Computed values

Within DFT (r2SCAN), CsSrSb (space group P4/nmm) is found to have a computed band-gap energy of 1.8 eV.
CaBeSiO4 (space group I-4) was studied in DFT (r2SCAN), where its computed band-gap energy equals 6.3 eV.
MgS<sub>2</sub>O<sub>7</sub> (space group Cmcm) was studied in DD-r2SCANH, where its computed band-gap energy equals 10.8 eV.
Within DFT (PBE), tetragonal Heusler Rh<sub>2</sub>FeSb is found to have a computed band-gap energy of 0.0 eV.
vacancy-ordered double perovskite Cs<sub>2</sub>TeI<sub>6</sub> was studied in r2SCANh, where its computed band-gap energy equals 2.0 eV. As measured, it has an optical gap of 1.52 eV (optical).
chalcopyrite AgAlSe<sub>2</sub> was studied in hybrid DFT (HSE06), where its computed band-gap energy equals 2.3 eV. Measurements on it find a band gap of 2.55 eV (chalcopyrite).
Within hybrid DFT (HSE06), K<sub>2</sub>NbRhP<sub>2</sub> (space group Ibam) is found to have a computed band-gap energy of 0.0 eV.
LiNd3YbNiO8 (space group C2) was studied in r2SCAN+U (remark: 4f levels left out), where its computed band-gap energy equals 1.0 eV.
BaH(BH<sub>4</sub>) (space group Pmmn) was studied in DFT (r2SCAN), where its computed band-gap energy equals 3.6 eV.
Within hybrid DFT (HSE06), WO<sub>3</sub> (space group Pna2<sub>1</sub>) is found to have a computed band-gap energy of 3.2 eV. Experimentally, WO3 (P21/c) has a band gap of 2.75 eV.
Within hybrid DFT (HSE06), La<sub>2</sub>ThSnSe<sub>3</sub> (space group Cc) is found to have a computed band-gap energy of 0.4 eV.
KNaPtH<sub>4</sub> (space group Pmmm) was studied in r2SCANh, where its computed band-gap energy equals 1.5 eV.
Within r2SCAN+rVV10, CuHgSeI (space group Pna21) is found to have a computed band-gap energy of 0.8 eV.
Ag<sub>2</sub>CuNbSe<sub>4</sub> (space group I-4) was studied in hybrid DFT (HSE06), where its computed band-gap energy equals 1.1 eV.
LiMnWCl6 (space group C2) was studied in r2SCAN+U, where its computed band-gap energy equals 4.2 eV.
Hf<sub>2</sub>MnNi (space group Fm-3m) was studied in DFT (r2SCAN), where its computed band-gap energy equals 0.0 eV.
Within DFT (r2SCAN), LaThPS<sub>3</sub> (space group P2<sub>1</sub>/m) is found to have a computed band-gap energy of 0.4 eV.
Within hybrid DFT (HSE06), Bi<sub>2</sub>AuO<sub>2</sub>I<sub>3</sub> (space group Cmme) is found to have a computed band-gap energy of 0.6 eV.
Tl4HgTe3 (space group Ibam) was studied in hybrid DFT (HSE06), where its computed band-gap energy equals 0.4 eV.
CaCdHf<sub>2</sub>O<sub>6</sub> (space group Pmn2<sub>1</sub>) was studied in DD-r2SCANH with spin-orbit coupling, where its computed band-gap energy equals 5.9 eV.
Within hybrid DFT (HSE06), NaCdP (space group Pnma) is found to have a computed band-gap energy of 0.9 eV.
CrVO<sub>2</sub> (space group R-3m) was studied in DFT (r2SCAN), where its computed band-gap energy equals 0.0 eV.
Within hybrid DFT (HSE06), Mg<sub>2</sub>H<sub>2</sub>O (space group P-3m1) is found to have a computed band-gap energy of 5.6 eV.
Within DFT (PBE), Heusler LiAg<sub>2</sub>In is found to have a computed band-gap energy of 0.0 eV.
Na2Zn2Ti2O7 (space group P1) was studied in r2SCAN+U, where its computed band-gap energy equals 3.2 eV.
Within hybrid DFT (HSE06), SrAc<sub>2</sub>Te<sub>4</sub> (space group C2/m) is found to have a computed band-gap energy of 2.2 eV.
LiBa<sub>2</sub>AuBi<sub>2</sub> (space group P-6m2) was studied in hybrid DFT (HSE06), where its computed band-gap energy equals 0.0 eV.
Within HSE06 with spin-orbit coupling, Ba<sub>3</sub>SiTeS<sub>4</sub> (space group Pnma) is found to have a computed band-gap energy of 3.2 eV.
CsLa<sub>2</sub>I<sub>5</sub> (space group Cmcm) was studied in HSE06+D3, where its computed band-gap energy equals 0.6 eV.
LaCmBr6 (space group R3) was studied in r2SCAN+rVV10, where its computed band-gap energy equals 3.5 eV.
LuGaTeO<sub>6</sub> (space group P312) was studied in r2SCANh, where its computed band-gap energy equals 5.0 eV.
LiSiON (space group R3m) was studied in hybrid DFT (HSE06), where its computed band-gap energy equals 5.8 eV.